Computed values

- chromium niobate in I$\bar{4}$m2, (001) in-plane biaxial strain of +2%: revTPSS (remark: doubtful: the gap is so narrow that the bands may be crossed or inverted) theoretical band gap 0.09 eV; vs measured: unstrained CrNbO4 (alloy, P42/mnm): band gap 2.39 eV (UV-vis diffuse reflectance)
- Mn6AlGaC2 in Fm-3m: DFT (PBE) lattice parameter a 7.623 Å, mass density 6.753 g/cm3, mean distance to the closest neighbouring atom 2.064 Å, shortest center-to-vertex distance in the Al coordination polyhedron 2.695 Å, longest Al–X distance (X = first-shell neighbor) 2.695 Å
- phenacite-type germanium(IV) nitride, (0001) in-plane biaxial strain of +0.5%: PET-OMAD-S (machine-learned potential) strain energy 0.771 meV/atom, mean in-plane stress σ$_∥$ (positive = tensile) 1.985 GPa
- ReSb$_4$ in P$\bar{1}$, (100) in-plane biaxial strain of +1%: DFT (PBEsol) mean atomic volume 26.4 A^3/atom
- TiCoCuAl in P4mm, (001) plane strained biaxially by +1.6%, remaining dimensions unchanged: DFT (PBEsol) mean distance to the closest neighbouring atom 2.524 Å, shortest center-to-vertex distance in the Co coordination polyhedron 2.506 Å, longest Co–X distance (X = first-shell neighbor) 2.527 Å
- BaPbHf2O6 in Pmm2: DFT (PBEsol) (remark: doubtful) mean distance to the closest neighbouring atom 2.180 Å, lattice parameter b 8.266 Å, ⟨d$_{NN}$⟩ (Hf site, 6-fold coordination) 2.074 Å
- Ga2AlAs2Sb in I-4m2: PBEsol+D3(BJ) enthalpy of formation -0.21 eV per atom
- MoSeTe, sheet, +0.75% biaxial strain in its plane: AM05 (remark: doubtful) ionization potential 4.88 eV
- wurtzite zinc telluride: PBE+D3 mean atomic volume 28.5 A^3/atom; vs measured: volume 27.59 Å³/atom (diffraction)
- YSc3AlN5 in Cm: MS2 mean atomic volume 11.5 A^3/atom
- MgHfHg$_6$ in P$\bar{6}$m2, under uniaxial strain of -2.25% in the [0001] direction, other dimensions fixed: DFT (PBE) average DOS within approximately ±0.2 eV of the Fermi level 0.489 states/eV per atom, strain energy 3.184 meV/atom, uniaxial stress (+ tensile, − compressive) -2.190 GPa
- Ag$_3$Zn$_3$Si$_2$ in Pmm2: DFT (PBE) average DOS within approximately ±0.2 eV of the Fermi level 0.353 states/eV per atom
- YSc$_2$In$_2$N$_5$ in R3m: DFT (PBE) lattice parameter a 3.327 Å, c 39.87 Å, mass density 6.237 g/cm3, mean distance to the closest neighbouring atom 2.312 Å
- SrHfRu$_4$Si$_4$ in C2/m, (010) in-plane biaxial strain of -1.6%: PET-MAD-S 1.6 (machine-learned potential) mean atomic volume 16.0 A^3/atom
- Mn$_6$IrAu in P$\bar{6}$m2: PW91 enthalpy of formation -0.05 eV per atom
- LiSc in P4mm: DFT (PBE) (remark: doubtful: it includes the strain energy of another functional's geometry) enthalpy of formation 0.11 eV per atom
- Sr$_2$SnZrO$_6$ in P4/mmm: DFT (PBE) mass density 5.614 g/cm3, mean distance to the closest neighbouring atom 2.231 Å, lattice parameter a 4.156 Å, c 8.243 Å, ⟨d$_{NN}$⟩ (Sn site, 6-fold coordination) 2.065 Å
- NiFeSeTe in Pmm2: r2SCAN+rVV10 average DOS within approximately ±0.2 eV of the Fermi level 0.961 states/eV per atom, mean Fermi speed 2.486 10⁵ m/s, spin polarization near the Fermi level -23.58 %, highest spin moment of any atom 2.905 μ_B
- H$_4$CoO$_2$BrCl in Cm: MS2 (remark: doubtful: it includes the strain energy of another functional's geometry) enthalpy of formation -0.94 eV per atom
- CuCoAl2 in I4/mmm: PET-OMat-S (machine-learned potential) (remark: without LO-TO splitting) top zone-centre optical mode 341 1/cm
- Pd$_3$Ge$_2$ in P$\bar{6}$m2: DFT (PBEsol) average DOS within approximately ±0.2 eV of the Fermi level 0.500 states/eV per atom
- Cd4SSeTe2 in Pm, +2.4% biaxial strain in the (001) plane: PET-OMAD-S (machine-learned potential) strain energy 6.948 meV/atom, mean in-plane stress σ$_∥$ (positive = tensile) 1.531 GPa
- Cu$_5$Co$_3$ in P$\bar{6}$m2: SevenNet-l3i5 (machine-learned potential) (remark: without LO-TO splitting) top zone-centre optical mode 334 1/cm
- anatase TiO2 in I41/amd, +4.5% shear strain between [110] and [001]: DFT (PBEsol) strain energy 3.340 meV/atom, shear stress component 2.103 GPa